DFT results

* beta-InSe: HSE06+D3 calculated energy band gap 1.21 eV [measured: band gap = 1.27 eV (300 K, optical absorption)]
* AlNaAs4 [Pnma]: HSE06 calculated energy band gap 0.78 eV
* SrFe2O4 [Pca21]: HSE06 calculated energy band gap 4.34 eV
* KBiTeSe [R3m]: HSE06 calculated energy band gap 1.78 eV
* In2S [P-3m1]: HSE06 calculated energy band gap 0.00 eV
* Sn2CdSrO6 [P-1]: HSE06 calculated energy band gap 3.32 eV
* stannite HgCu2SiTe4 [I-42m]: HSE06 calculated energy band gap 0.85 eV
* TiHfPb2O6 [R3]: HSE06 calculated energy band gap 3.87 eV
* Ra2HgSn [Fm-3m]: HSE06 calculated energy band gap 0.33 eV
* Ti4Sc2O11 [Cc]: HSE06 calculated energy band gap 4.38 eV
* Li3O4 [P-6m2]: HSE06 calculated energy band gap 0.70 eV
* Al10As4S9 [P63]: HSE06 calculated energy band gap 3.61 eV
* Ac2Be2O5 [C2/c]: HSE06 calculated energy band gap 5.82 eV
* Pd3Bi2Se6 [I-43m]: HSE06 calculated energy band gap 1.55 eV
* AlNi4Fe5 [P4/m]: r2SCAN calculated energy band gap 0.00 eV
* AgAs2 [Pca21]: HSE06 calculated energy band gap 1.03 eV
* Bi3SbS6 [P21]: HSE06 calculated energy band gap 1.59 eV
* Bi2Sn2PbAu3Pt2Sc5 [P63mc]: HSE06 calculated energy band gap 0.00 eV
* CuBS2 [Cc]: HSE06 calculated energy band gap 1.26 eV [measured: CuBS2 (I-42d): optical gap = 3.61 eV (at an unstated temperature, by diffuse reflectance, on a powder)]
* MgAgP [P-43m]: HSE06 calculated energy band gap 0.35 eV
* Al2AuCuTe4 [I-4]: HSE06 calculated energy band gap 1.74 eV
* Cs3LiMgSe2I2 [I-4m2]: HSE06 calculated energy band gap 4.04 eV
* TcReSe2S2 [P-1]: HSE06 calculated energy band gap 0.74 eV
* GeBr2 [Cmcm]: HSE06 calculated energy band gap 1.84 eV